| crystal | symmetry | case | method | remark | result | measured |
|---|---|---|---|---|---|---|
| BInP2 | P-4m2 | - | SevenNet-0 (machine-learned potential) | - | energy of formation -0.03 eV/atom | - |
| m-HfO2 | - | +0.8% [010] uniaxial strain | DFT-PBEsol | - | calculated smallest direct gap 3.965 eV | unstrained HfO2 (monoclinic, P21/c): smallest direct gap 5.61 eV (powder, 300 K, diffuse reflectance) |
| Ga6AlN7 | C2/m | on the lattice of Sc6AlN7 | DFT-PBE | - | mean distance to the nearest neighbour 2.095 Å; mean distance from the Ga site to its 6 nearest neighbours 2.247 Å | - |
| AlB2N3 | Cm | +1.2% isotropic strain within the (001) plane | MS2 | - | mean electron mass 2.38 m_e | - |
| 10H-ZnS | P63mc | at 3 GPa | DFT-PBE | - | lattice constant a 3.798 Å; lattice constant c 31.04 Å; density 4.173 g/cm³; mean distance to the nearest neighbour 2.326 Å; shortest distance from Zn to its first shell of neighbours 2.325 Å; longest distance from Zn to its first shell of neighbours 2.330 Å | ZnS (phase not stated) at ambient pressure: density 4.04 g/cm³; ZnS (wurtzite 10H, P63mc) at ambient pressure: a = 3.824, c = 31.2 Å |
| Mg2O4Si | P-3m1 | +2% [0001] uniaxial strain | MACE-MPA-0 (machine-learned potential) | without LO-TO splitting | top optical phonon 889 cm-1 | unstrained Mg2O4Si (spinel, Fd-3m): highest zone-centre phonon 837 cm⁻¹ (powder, micro-Raman) |
| Ag3ScF2Cl4 | I4/mmm | on the lattice of Na3ScF2Cl4 | DFT (r2SCAN) | - | hole mass (harmonic mean over directions) 2.404 m_e | - |
| BiLi2SbTe4 | Pmma | - | hybrid DFT (HSE06) | doubtful: the step to a band edge, which was taken from another method's bands, may not hold here | calculated band gap 0.15 eV | - |
| L12 GeNi3 | Pm-3m | - | DFT (LDA) | doubtful | density of states within about 0.2 eV of the Fermi level 0.459 states/eV per atom | - |
| CSi7 | R3 | -1% uniaxial strain along [11-20] | MACE-MPA-0 (machine-learned potential) | - | energy relative to the unstrained cell 0.372 meV/atom; uniaxial stress, positive in tension -0.753 GPa | - |
| B4AsSb3 | Amm2 | - | PET-OMAD-S (machine-learned potential) | - | energy of formation 0.31 eV/atom | - |
| AlGaIn2N4 | Cm | -1% [100] uniaxial strain | GFN1-xTB (tight binding) | - | volume 14.7 Å³/atom | - |